VMnF4 (space group P2, #3) | r²SCAN+U | density ρ: 3.99 g/cm^3
Cs2V2F11 (space group I4/mmm) | r²SCAN+U | E_form: -3.02 eV atom⁻¹
CaBr2O6 (space group Fdd2, #43) | r2SCAN | volume: 14.7 Å³/atom
NaAlH4 (space group I41/amd) | r2SCAN | density ρ: 1.18 g/cm^3 | formation energy ΔE_cp relative to the most competing phases: 44 meV per atom | atomisation energy per atom: 2.50 eV atom⁻¹ [experiment: NaAlH4 (tetragonal, I41/a): density = 1.28 g/cm³]
SnLiS2 (space group P-3m1, #164) | PBEsol | volume: 19.2 Å³/atom
ScAlO6H6 (space group R-3, #148) | the Bethe-Salpeter equation (on r²SCAN's bands) | BSE binding energy of the lowest singlet exciton: 1.859 eV | first bright exciton energy above S_1: 78 meV | E(first non-dark singlet) − E(S_1): 0.000 meV | total oscillator strength f_tot of the first bright exciton: 0.11 per nm³ | oscillator strength f of the lowest-energy bright exciton, maximized over light polarization: 0.2 per nm³ | singlet–triplet energy gap ΔE_ST: 106.0 meV
Li2MgZrO4 (space group I-4m2) | HSE06 | computed E_g: 4.71 eV
InFeI4Br (space group P1, #1) | r²SCAN+U | volume: 50.6 Å³/atom
LiBC (space group P63/mmc, #194) | r²SCAN+rVV10 | density ρ: 2.18 g/cm^3 | formation energy ΔE_cp relative to the most competing phases: -88 meV per atom | atomisation energy per atom: 5.66 eV atom⁻¹
CuAg2PS4 (space group Pmn21, #31) | r²SCAN+rVV10 | computed E_g (direct): 1.41 eV
Cs3Sr2Cl7 (space group I4/mmm) | G0W0 from r²SCAN, before the exciton | computed G0W0 band gap without excitonic effects: 8.15 eV
GdSbTe (space group P4/nmm, #129) | r2SCAN | computed E_g: 0.00 eV
EuSbO4 (space group P2/c, #13) | the Hubbard-I limit (on PBEsol, with multiplets scaled to measurement) | energy to transfer an electron from the filled bands into the 4f shell: 3.4 eV | valency of the lanthanide ion within Hubbard-I: 3
SiHF3 (space group R3m, #160) | r²SCAN+D4 | E_form: -2.55 eV atom⁻¹
HfNiN2 (space group P4/mmm, #123) | r2SCAN | net magnetization: 0.00 μB/atom
MnAgF3 (space group Pnma, #62) | r2SCAN | computed E_g (direct): 1.04 eV